Calculated properties

PET-MAD-S 1.6+D3(BJ) (machine-learned potential) gives Na2CdF2Cl2 (space group P4/mmm) an energy of formation of -2.15 eV per atom. SCAN predicts that chromium cadmium telluride (CrCdTe₂) (space group No. 160) (remark: doubtful: it includes the strain energy of another functional's geometry) has an energy of formation of -0.26 eV per atom. PET-OMat-S (machine-learned potential) predicts that intermetallic AgCu₂Co₂ (space group No. 160) has an energy of formation of 0.25 eV per atom. revPBE gives InSbSe₂Te (space group No. 160) (remark: doubtful: it includes the strain energy of another functional's geometry) an energy of formation of -0.28 eV per atom. GGA-PBEsol predicts that ordered GaP₀.₂As₀.₄Sb₀.₄ (space group No. 160) has an energy of formation of -0.21 eV per atom. Measurements on CoSi (P213) find a formation enthalpy of -95 kJ/mol, or -0.49 eV per atom (give or take 0.021, at 298 K, by Knudsen effusion mass spectrometry). SevenNet-l3i5 (machine-learned potential) predicts that CsCl-type cobalt monosilicide (space group No. 221) has an energy of formation of -0.44 eV per atom. MACE-MPA-0+D3(BJ) (machine-learned potential) gives Hg3Zn3OTe5 (space group P3m1) an energy of formation of -0.18 eV per atom. revPBE+D3(BJ) predicts that ordered Rb₀.₅Na₀.₅O₄I (space group No. 166) has an energy of formation of -0.36 eV per atom. GGA-PBE predicts that MnCuB8 (space group C2/m) (remark: doubtful: it includes the strain energy of another functional's geometry) has an energy of formation of 0.17 eV per atom. PET-OMAD-S (machine-learned potential) predicts that ordered Si₀.₅Ge₀.₅ (space group No. 24) has an energy of formation of 0.01 eV per atom. r2SCAN+D3(BJ) predicts that HfPtSe₂Te₂ (space group No. 10) has an energy of formation of -0.77 eV per atom. AM05 gives indium vanadium carbide (InVC₂) (space group No. 160) (remark: doubtful: it includes the strain energy of another functional's geometry) an energy of formation of 0.69 eV per atom. r²SCAN predicts that Sr2ZrNbO6 (space group P4/mmm) has an energy of formation of -3.35 eV per atom. In the lab, KNbO3 (orthorhombic perovskite, Amm2) shows a formation enthalpy of -1336 kJ/mol (powder, 298 K, oxide melt solution calorimetry with thermochemical cycle). MACE-MPA-0 (machine-learned potential) predicts that rhombohedral perovskite potassium niobium oxide has an energy of formation of -2.60 eV per atom. GGA-PBEsol predicts that WSiC₂ (space group No. 156) has an energy of formation of 0.23 eV per atom. LDA predicts that Cd₃S₂Se (space group No. 119) has an energy of formation of -0.62 eV per atom. GGA-PBEsol gives HfZrO4 (space group P21/c) (remark: doubtful: it includes the strain energy of another functional's geometry) an energy of formation of -3.51 eV per atom. GGA-PBE gives intermetallic CrCo₂Cu (space group No. 166) an energy of formation of 0.15 eV per atom. Experiment gives Si3N4 (P31c) a formation enthalpy of -828.9 kJ/mol (α). LDA predicts that alpha-Si3N4 (space group P31c) (remark: doubtful: it includes the strain energy of another functional's geometry) has an energy of formation of -1.48 eV per atom. rSCAN predicts that ruthenium molybdenum silicide (RuMo₂Si₆) (space group No. 164) (remark: doubtful: it includes the strain energy of another functional's geometry) has an energy of formation of -0.09 eV per atom. PET-OMat-S (machine-learned potential) predicts that Ag₆GeMoS₈ (space group No. 6) has an energy of formation of -0.26 eV per atom. GGA-PBEsol gives MgGe₃Zn₂O₆ (space group No. 156) (remark: doubtful: it includes the strain energy of another functional's geometry) an energy of formation of -1.25 eV per atom. GGA-PBE predicts that TiWO5 (space group I4mm) has an energy of formation of -2.39 eV per atom. GGA-PBEsol predicts that TaPO (space group P21/c) (remark: doubtful: it relaxed to a cell whose proportions differ from the given one's by over 8%) has an energy of formation of -1.45 eV per atom. GGA-PBE predicts that MnGeS₃ (space group No. 146) (remark: not the ground state) has an energy of formation of -0.32 eV per atom. PBEsol+D3(BJ) predicts that BaSi6N8 (space group Imm2) has an energy of formation of -1.50 eV per atom. GGA-PBEsol gives ordered Hf₀.₂₅Zr₀.₇₅Se₂ (space group No. 38) (remark: doubtful: it includes the strain energy of another functional's geometry) an energy of formation of -1.05 eV per atom. PBEsol+D3 gives Cd3Hg2S3Se2 (space group R3m) an energy of formation of -0.52 eV per atom. GGA-PBEsol predicts that lithium silver tantalum oxide (LiAgTa₂O₆) (space group No. 146) has an energy of formation of -2.39 eV per atom. GGA-PBEsol gives ordered Cd₀.₅Hg₀.₅Se (space group No. 123) (P4/mmm before relaxation) an energy of formation of -0.30 eV per atom. GGA-PBEsol predicts that yttrium orthoscandate (space group No. 156) has an energy of formation of -3.57 eV per atom. MACE-MPA-0 (machine-learned potential) predicts that intermetallic Fe₂Ni (space group No. 164) has an energy of formation of 0.06 eV per atom.